Q: What does PBEsol give for SrCu2Se2 (space group C2/c)?
A: The calculated smallest direct gap is 0.725 eV.

Q: What does HSE06 give for tetragonal Mg2GeTe4 (space group I-42m)?
A: The calculated smallest direct gap is 2.203 eV, the shear modulus (Hill average) is 10.03 GPa, the Young's modulus (Hill average) is 26.28 GPa, the elastic constant C11 is 34.48 GPa, the elastic constant C12 is 13.16 GPa and the elastic constant C13 is 20.79 GPa.

Q: What does GW (G0W0@r2SCAN) give for triclinic SnTeS4 (space group P-1) (-1% equibiaxial strain in (100))?
A: The calculated smallest direct gap is 1.469 eV.

Q: What does HSE06 give for rhombohedral Mg4SnSe5 (space group R-3m)?
A: The calculated smallest direct gap is 1.996 eV and the hole mass (harmonic mean over directions) is 0.622 m_e.

Q: What does QSGW give for rhombohedral PbAl2ZrO6 (space group R32)?
A: The calculated smallest direct gap is 5.084 eV.

Task: estimate the r2SCAN result for Mg3S2Te (space group P-3m1) (-2% uniaxial strain along [11-20]).
Answer: calculated smallest direct gap 1.496 eV

Q: What does r2SCAN-L give for triclinic C38H52N2S2 (space group P-1)?
A: The calculated smallest direct gap is 1.910 eV.

Q: What does HISS+SOC give for Sn2H2Cl4 (space group P21/c)?
A: The calculated smallest direct gap is 4.918 eV.

Q: What does AM05 give for orthorhombic Zr2N2Te (space group Immm) (+1% equibiaxial strain in (001))?
A: The calculated smallest direct gap is 0.365 eV.

Task: estimate the HSE06 result for orthorhombic RbScGaF7 (space group Amm2) (+2.4% [001] uniaxial strain).
Answer: calculated smallest direct gap 7.048 eV, energy relative to the unstrained cell 1.663 meV/atom and uniaxial stress, positive in tension 1.931 GPa

Q: What does HSE06 give for LiLa2AgO2Se2 (space group P-4m2) (on the lattice of LiLa2AgO2S2)?
A: The calculated smallest direct gap is 3.240 eV.

Q: What does HSE06 give for orthorhombic Zr3Pt2NiSi3 (space group Imm2) (using the Ti3Pt2NiSi3 cell parameters)?
A: The calculated smallest direct gap is 1.506 eV.

Task: estimate the DD-r2SCANH result for monoclinic CaGa4O7 (space group C2/c).
Answer: calculated smallest direct gap 5.924 eV

Task: estimate the r2SCAN+rVV10 result for triclinic C2H7N3O2 (space group P-1) (external pressure of 1 GPa).
Answer: calculated smallest direct gap 3.960 eV

Q: What does HSE06 give for 21H-SiC (space group P3m1)?
A: The calculated smallest direct gap is 3.705 eV.
Measurements on SiC (cubic, F-43m) find a smallest direct gap of 6.0 eV (300 K).

Task: estimate the QSGW result for trigonal ordered Ga0.5Al0.5P0.5As0.5 (space group P3m1).
Answer: calculated smallest direct gap 2.492 eV

Task: estimate the HSE06 result for ZnTe (space group P6422) (-3% biaxial strain in the (10-10) plane, other dimensions held).
Answer: calculated smallest direct gap 1.456 eV, hole mass (harmonic mean over directions) 0.231 m_e, energy relative to the unstrained cell 20.85 meV/atom and mean in-plane stress, positive in tension -4.418 GPa
Experimentally, unstrained ZnTe (F-43m) has a band gap of 2.26 eV (bulk). Experimentally, unstrained ZnTe (zincblende, F-43m) has a hole mass of 0.65 m_e (300 K).

Task: estimate the r2SCAN+rVV10 result for SnI2 (space group Pnma).
Answer: calculated smallest direct gap 2.300 eV
In experiments on SnI2 (layered 2H-PbI2 type (1T) monolayer, P-3m1), the band gap is 2.9 eV (monolayer, film, scanning tunnelling spectroscopy).

Task: estimate the GW (G0W0@PBEsol) result for monoclinic SbGa3Se4Te2 (space group Cm).
Answer: calculated smallest direct gap 1.847 eV

Task: estimate the optB86b-vdW result for monoclinic SnGe2SeTe2 (space group Cm).
Answer: calculated smallest direct gap 0.422 eV

Task: estimate the DSH result for monoclinic gallium dibromide (space group Cm).
Answer: calculated smallest direct gap 4.690 eV

Task: estimate the HSE06+D3(BJ) result for monoclinic AsSe2 (space group C2/m) (external pressure of 2 GPa).
Answer: calculated smallest direct gap 1.391 eV

Task: estimate the HSE06 result for Cu2HgSiTe4 (space group Pmn21).
Answer: calculated smallest direct gap 0.946 eV

Task: estimate the PBEsol+D3 result for MgHgTe2 (space group Pmn21) (+1.5% uniaxial strain along [010]).
Answer: calculated smallest direct gap 0.679 eV

Task: estimate the GW (G0W0@PBE) result for rhombohedral ordered Al2Si1.5Ge0.5O7 (space group R-3m).
Answer: calculated smallest direct gap 5.502 eV and median energy of the optical transitions 14.79 eV

Q: What does HSE06 give for orthorhombic K2CuAgHf2Se6 (space group Amm2)?
A: The calculated smallest direct gap is 1.226 eV and the median energy of the optical transitions is 5.258 eV.

Task: estimate the sX-LDA result for Sc2H2FBr3 (space group P3m1).
Answer: calculated smallest direct gap 3.869 eV

Q: What does LAK give for trigonal Ca2PbCl6 (space group P-31m) (-0.75% equibiaxial strain in (0001))?
A: The calculated smallest direct gap is 4.596 eV.

Q: What does r2SCAN give for delafossite silver aluminate (space group R-3m)?
A: The calculated smallest direct gap is 3.355 eV.

Task: estimate the GW (G0W0@PBEsol) result for orthorhombic SrTaNO2 (space group Ima2) (-1.5% equibiaxial strain in (001)).
Answer: calculated smallest direct gap 1.832 eV
As measured, unstrained SrTaNO2 (tetragonal perovskite, I4/mcm) has a band gap of 2.1 eV (powder, diffuse reflectance).

Task: estimate the vdW-DF3-opt1 result for tetragonal Cs2GaH4F (space group P4/mmm) (using the Cs2AlH4F cell parameters).
Answer: calculated smallest direct gap 1.565 eV

Q: What does LDA give for orthorhombic Ba2CdAs2 (space group Ibam)?
A: The calculated smallest direct gap is 0.719 eV.